Computed values

Formula & Symmetry & System & Functional & Remark & Result & measured \\
\hline
Hf2TiN & Immm & - & DFT-r2SCAN & - & shear modulus G 90 GPa; modulus of elasticity 229 GPa & - \\
Ni3Sn-type Ti$_{3}$In & - & - & r2SCAN+rVV10 & - & crystal density 6.02 g/cm^3; energy above the convex hull of competing phases 18 meV per atom; energy of cohesion 4.54 eV per atom; density of states at the Fermi level 0.67 per eV per atom & - \\
Hf$_{2}$GeP & P6$_{3}$/mmc & - & DFT-r2SCAN & - & shear modulus G 74 GPa; modulus of elasticity 188 GPa & - \\
MgPdIn3 & P21/c & (100) surface & r2SCAN+rVV10 & - & surface energy γ 0.76 J/m^2 & - \\
Nd$_{3}$SbO$_{7}$ & Cmcm & - & DFT-r2SCAN & - & formation energy -3.10 eV per atom & - \\
BaPd$_{4}$Bi$_{12}$ (310) surface & Im-3 & slab: large & BEEF-vdW, on RPBE's structures & - & E$_{ads}$(H) from BEEF-vdW 0.30 eV & - \\
Sr$_{2}$NiWO$_{6}$ (strontium nickel tungstate) & I4/m & (101) surface plane & DFT-r2SCAN & - & adsorption energy of H$_{2}$O at a cation site -0.87 eV; adsorption energy of NH$_{3}$ at a cation site -0.73 eV; E$_{ads}$(H$_{2}$O) − E$_{ads}$(NH$_{3}$) on a metal or metalloid ion -0.15 eV & - \\
NaY(PO4)F & C2/m & - & r2SCAN+U ΔSCF, scaled to measurement & - & estimated E$_{abs}$ (Ce³⁺, lowest 4f→5d) 4.01 eV & - \\
MgBe$_{2}$Te$_{3}$ & Cc & - & the study of doping limits (r2SCAN+rVV10, against HSE06's band edges) & - & depth of the n-type pinning level below the bottom of the conduction band 0.65 eV; Fermi-level limit for hole doping, measured upward from the top of the valence band -0.38 eV & - \\
Cu$_{4}$TiTe$_{4}$ & P-43m & - & DFT-r2SCAN & - & atomic volume 23.8 Å^3/atom & - \\
MnFeNb$_{4}$O$_{12}$ & P2$_{1}$2$_{1}$2 & - & r2SCAN+U & - & formation energy -2.79 eV per atom & - \\
In$_{2}$TeSe & Pm & - & DFT-r2SCAN & - & formation energy -0.57 eV per atom & - \\
β-silver gallium oxide & - & - & DFT-HSE06 & - & net magnetic moment μ 0.00 μ_B/atom & - \\
modified spinel magnesium orthosilicate & - & Si-site As (AsSi) & the study of a defect (r2SCAN, against HSE06's band edges) & - & defect formation enthalpy at mid-gap E$_{F}$ under the growth conditions most favourable to the defect 1.23 eV & - \\
BaSn2P2 & R-3m & - & the study of doping limits (r2SCAN+rVV10, against HSE06's band edges) & - & depth of the n-type pinning level below the bottom of the conduction band 0.221 eV; Fermi-level limit for hole doping, measured upward from the top of the valence band -1.57 eV & - \\
Co$_{5}$Ni$_{7}$ & P4/mmm & - & DFT-r2SCAN & - & atomic volume 10.6 Å^3/atom & - \\
CoAl$_{4}$ (100) surface & Imma & spin-unpolarized & DFT-r2SCAN & - & surface energy γ 1.44 J/m^2 & - \\
LiSbF$_{6}$ (lithium hexafluoroantimonate(V)) & Fm-3m & - & r2SCAN+rVV10 & - & crystal density 3.46 g/cm^3; energy above the convex hull of competing phases 29 meV per atom; energy of cohesion 3.97 eV per atom & - \\
ScTa3O9 & P21/m & - & DFT-HSE06 & - & computed E$_{g}$^dir 5.03 eV; computed energy gap including spin-orbit interaction 4.90 eV & - \\
Zn$_{16}$IrSi$_{15}$O$_{48}$ & P1 & - & DFT-r2SCAN & - & crystal density 4.51 g/cm^3; energy above the convex hull of competing phases 71 meV per atom; energy of cohesion 5.30 eV per atom & - \\
HfVAs (112) surface & I4/mmm & - & DFT-r2SCAN & on (112), C next to V, H to Hf and V & r2SCAN E$_{act}$ for surface dissociation of CH$_{4}$ (gas-phase initial state) 0.528 eV; r2SCAN activation energy for dissociation of adsorbed CH$_{4}$ 0.73 eV; E$_{TS}$ for CH$_{4}$ dissociation in r2SCAN 0.53 eV & - \\
AgIn$_{2}$SbTe$_{2}$ & I-4m2 & neutral missing Te atom (VTe), Te-rich conditions & r2SCAN+rVV10 & - & ΔE$_{f}$ 2.22 eV & - \\
ZrO2 & P42/nmc & interstitial Cu & the study of a defect (r2SCAN, against HSE06's band edges) & - & defect formation enthalpy at mid-gap E$_{F}$ under the growth conditions most favourable to the defect 2.88 eV; formation energy of interstitial Cu at mid-gap, referenced to elemental Cu 2.88 eV & - \\
Pd$_{3}$P & Pnma & - & DFT-r2SCAN & - & atomic volume 14.7 Å^3/atom & volume 14.35 Å³/atom (diffraction) \\